First-principles data

rev-vdW-DF2 gives S1 Sb2 Te2 (Cm) a mean atomic volume of 30.2 Å³/atom. GFN1-xTB (tight binding) predicts that ordered Ge₀.₅Si₂.₅N₄ (I-4) (-1.5% uniaxial strain along [110]) has a mean atomic volume of 10.6 Å³/atom. PET-OMat-S (machine-learned potential) gives Al1 Ga1 In2 P4 (P3m1) (on the lattice of In2GaAlAs4) a polycrystalline shear modulus in the Voigt-Reuss-Hill approximation of 33.69 GPa, a Young's modulus (Voigt–Reuss–Hill average) of 76.89 GPa, a c11 of 82.17 GPa, a c12 of 15.74 GPa, a c13 of 7.89 GPa and a c33 of 94.21 GPa. PBE gives O5 Rb2 Zr2 (P4/mmm) a formation energy from the elements of -2.71 eV atom⁻¹. LDA gives ordered Hf₀.₅Zr₀.₅N (C2) (remark: doubtful: it includes the strain energy of another functional's geometry) a formation energy from the elements of -2.16 eV atom⁻¹. PET-OMat-S (machine-learned potential) predicts that Au (Fm-3m) has a polycrystalline shear modulus in the Voigt-Reuss-Hill approximation of 2.77 GPa, a Young's modulus (Voigt–Reuss–Hill average) of 8.24 GPa, a c11 of 132.8 GPa, a c12 of 130.8 GPa, a c44 of 5.35 GPa and a Poisson's ratio (Hill) of 0.490. When Au (Fm-3m) is measured, the shear modulus is 28 GPa (hard), the Young's modulus is 78 GPa (293 K), the C11 is 191 GPa (cubic, single crystal, 298 K, adiabatic), the C12 is 157 GPa (fcc), the C44 is 42.4 GPa (cubic, single crystal, 298 K, adiabatic) and the Poisson's ratio is 0.42. PBEsol predicts that ordered Zr₀.₇₅Ti₀.₂₅N (Pm-3m) has a mean atomic volume of 11.3 Å³/atom. HSE06 gives a sheet of Br1 Ni1 S1 (on the lattice of CrSBr) (remark: doubtful: this k-mesh is coarse for a metal) a vacuum work function of 5.44 eV.